When TbMn2B2 (I4/mmm) is calculated with PBEsol (remark: not the ground state), the volume per atom is 11.2 A^3/atom. When Sc2SbSe (P4/mmm) is calculated with MACE-MPA-0 (machine-learned potential), the volume per atom is 23.2 A^3/atom. We ran r2SCAN on hexagonal WSi2 (P6222) and found that its volume per atom is 13.3 A^3/atom. In experiments on WSi2 (I4/mmm), the volume is 13.48 Å³/atom (diffraction). When Ca6Ni3PdRh2 (Immm) is calculated with r2SCAN, the volume per atom is 19.9 A^3/atom. When WCrN (P4/nmm) is calculated with PBEsol, the volume per atom is 10.5 A^3/atom. When CaMoO4 (P21/c) is calculated with r2SCAN, the volume per atom is 33.4 A^3/atom. When CaMoO4 (I41/a) is measured, the volume is 12.99 Å³/atom (298 K, diffraction). When A15 Mo3Sn is calculated with r²SCAN+SOC, the volume per atom is 16.5 A^3/atom. We ran r2SCAN on HfTi5N6 (P4/mmm) and found that its volume per atom is 9.9 A^3/atom. When PtGe (P213) is calculated with PET-OMAD-S (machine-learned potential), the volume per atom is 16.0 A^3/atom. As measured, PtGe (Pnma) has a volume of 16.14 Å³/atom (diffraction). When CdYSn2 (P4/mmm) is calculated with PBEsol, the volume per atom is 23.9 A^3/atom. We ran r2SCAN on Sc4TiVNi6 (C2/m) (external pressure of 10 GPa) and found that its volume per atom is 13.8 A^3/atom. When Ga4NP2Bi (R3m) is calculated with r²SCAN+SOC, the volume per atom is 20.4 A^3/atom. When Al3GaS4Te2 (Cm) is calculated with SOGGA, the volume per atom is 24.6 A^3/atom. We ran r²SCAN0 on zinc blende InP and found that its volume per atom is 25.3 A^3/atom. Experiment gives InP (F-43m) a volume of 25.41 Å³/atom (diffraction). When Hf2SnS2Se4 (P3m1) (-1.5% (0001) biaxial strain) is calculated with optB88-vdW, the volume per atom is 24.4 A^3/atom. We ran r²SCAN+SOC on eta-AuSn4 (Ccce) and found that its volume per atom is 25.4 A^3/atom. When AuSn4 (Aea2) is measured, the volume is 24.84 Å³/atom (diffraction).